Simulation summary

GGA-PBE run on indium aluminum oxide In3AlO6 [#146], neutral vacant Al site (Va(Al)), simulation box of 40 atoms finished: total magnetization of the cell = 3 μB, maximum site-projected spin moment = 0.286 μB
PBE0@PBE run on gallium sulfide GaS [#166], freestanding sheet, number of layers: 2 finished: calculated VBM–CBM gap = 3.5 eV; vs experimental value: GaS (3-layer polytype, R-3m): band gap = 2.55 eV (film, room-temperature photoluminescence)
LDA run on Ba2Fe4P3Br3 [#38] finished: mean density of states in a window of roughly ±0.4 eV centred on E_F = 0.728 states/eV per atom, electron spin polarization in an energy window around E_F = -28.78 %, maximum site-projected spin moment = 2.188 μB
PW91 run on intermetallic AuCu3Sn4 [#64], In-for-Sn substitution (In(Sn)) (next to 1 Au and 5 Cu), 6.25% In-doped (remark: doubtful) finished: mean density of states in a window of roughly ±0.4 eV centred on E_F = 0.291 states/eV per atom